DFT results

Ga2MoO6 in P4_2/mnm / HSE / theoretical minimum direct energy gap 2.00 eV / theoretical electronic band gap Eg with SOC included 2.00 eV
CdGe2O5 in P-1 / HSE / theoretical minimum direct energy gap 3.86 eV / theoretical electronic band gap Eg with SOC included 3.69 eV
ordered Mg0.8Zn0.2Se in Cmc2_1 / HSE / theoretical minimum direct energy gap 3.38 eV
ordered In0.5Al0.5P in P-4m2 / HSE / theoretical minimum direct energy gap 2.47 eV / theoretical electronic band gap Eg with SOC included 2.21 eV [experiment: In0.5Al0.5P (alloy, F-43m): smallest direct gap = 2.61 eV (film, 6e+17 carriers per cm³, p-type cladding layer in laser structure, photoreflectance); In0.5Al0.5P (zincblende random alloy, F-43m): smallest direct gap = 2.6 eV (film, low-temperature optical absorption)]